Crystal  Space group  Case  Method  Remark  Result  experimental value
monoclinic CaNiO$_2$  C2/c  -  r2SCAN+U  -  modulus of elasticity in shear 86 GPa; elastic modulus (E) 216 GPa  -
CaMn2Fe14O24  C2/m  -  r2SCAN+U  -  E$_f$ -1.77 eV/atom  -
tetragonal HfV$_2$  I4$_1$/amd  non-spin-polarized  r2SCAN  -  crystal density 9.59 g/cm3; cohesive energy of the solid 5.17 eV/atom; total DOS at the Fermi energy 2.233 per eV per atom  HfV2 (Laves C15, Fd-3m): density = 9.3 g/cm³
tetragonal HfZnP  P4/nmm  -  r2SCAN+rVV10  -  volume per atom 16.5 Å^3/atom  -
hexagonal Ni$_2$MoS$_5$  P6$_3$/mmc  -  r2SCAN+rVV10  -  crystal density 4.72 g/cm3; energy relative to the most stable decomposition products 248 meV per atom; cohesive energy of the solid 4.33 eV/atom; total DOS at the Fermi energy 0.45 per eV per atom  -
triclinic ordered Sb$_2$Se$_{0.75}$S$_{2.25}$(0 1 2) slab  P$\bar{1}$  -  r2SCAN+rVV10  -  surface formation energy 0.31 J m-2  -
triclinic Na$_3$Os$_2$Sb$_5$  P$\bar{1}$  -  r2SCAN  -  E$_f$ -0.20 eV/atom  -
tetragonal BaSe$_3$ (barium triselenide)  P$\bar{4}$2$_1$m  -  HSE06  -  theoretical electronic band gap 1.90 eV  band gap = 1.6 eV (powder, optical absorption edge)
MoMn3As3  C2/m  -  r2SCAN+rVV10  -  crystal density 6.95 g/cm3; energy relative to the most stable decomposition products 32 meV per atom; cohesive energy of the solid 4.02 eV/atom; total DOS at the Fermi energy 0.41 per eV per atom  -
LuBi2Pa3O12  C2/m  (100) surface  r2SCAN  -  surface formation energy 0.77 J m-2  -
trigonal SiB$_2$CS$_2$  P3m1  -  r2SCAN+rVV10  -  volume per atom 12.6 Å^3/atom  -
Y3BiO6  P1  -  r2SCAN+rVV10  -  E$_f$ -3.26 eV/atom  -
hexagonal K$_2$NaAs(0001) slab  P6$_3$/mmc  -  r2SCAN+rVV10  -  surface formation energy 0.23 J m-2  -
monoclinic Co$_3$Ni$_3$Cu  P2/m  -  r2SCAN  the magnetic order is undecided  saturation magnetisation μ_0M_s 1.20 T; Fermi-level spin polarization magnitude 58 %; energy gain of the FM state over the most stable alternative spin configuration 0.0 meV per magnetic atom  -
tetragonal NbSn$_2$  I4/mcm  -  r2SCAN+rVV10  -  net magnetic moment μ 0.00 μB per atom  -
monoclinic CmPS$_3$  P2$_1$/c  -  r2SCAN+rVV10  -  E$_f$ -1.27 eV/atom  -
triclinic RhNbF$_8$  P$\bar{1}$  -  r2SCAN+rVV10  -  volume per atom 12.4 Å^3/atom  -
hexagonal HfN (hafnium(III) nitride)  P6$_3$/mmc  (10$\bar{1}$0)-oriented surface  r2SCAN  -  work function Φ 3.56 eV  HfN (Fm-3m): work function = 3.7 eV
monoclinic Sr$_2$TiSiO$_6$  Pc  -  the learned potential PET-MAD, at its own relaxed structure and not DFT's  -  volume after relaxation with a machine learning potential 13.40 Å^3/atom; MLFF-predicted E$_{form}$ after MLFF relaxation -3.268 eV/atom; formation energy with respect to competing phases, with relaxations and energies from the same ML interatomic potential 111 meV per atom  -
CuSe  F-43m  no spin  r2SCAN+rVV10  -  volume per atom 19.9 Å^3/atom  CuSe (P63/mmc): volume = 19.31 Å³/atom (diffraction)
rhombohedral NaLi$_2$MnAl$_3$O$_7$  R3m  -  r2SCAN+U, by a search for non-collinear orders  -  net magnetic moment (non-collinear calculation) 0.00 μB per formula unit  -
tetragonal Fe$_3$Ir$_5$B$_2$  P4/mbm  -  r2SCAN  -  crystal density 15.27 g/cm3; energy relative to the most stable decomposition products 22 meV per atom; cohesive energy of the solid 6.41 eV/atom; total DOS at the Fermi energy 0.30 per eV per atom  -
tetragonal LaCoN  P4$_2$/mmc  double counting: following, bands: r2scan, kelvin: 600  r2SCAN+DMFT at 600 K  -  relative DMFT spectral weight of the magnetic ions at the poorer gap edge (taken as 0 for no gap or a gap set by a wide band) 0.00 %  -
monoclinic KMo$_3$O$_8$  C2/c  -  r2SCAN+U  -  largest atom-resolved magnetic moment 1.65 Bohr magnetons; saturation magnetisation μ_0M_s 0.00 T; energy gain of the FM state over the most stable alternative spin configuration -10 meV per magnetic atom  -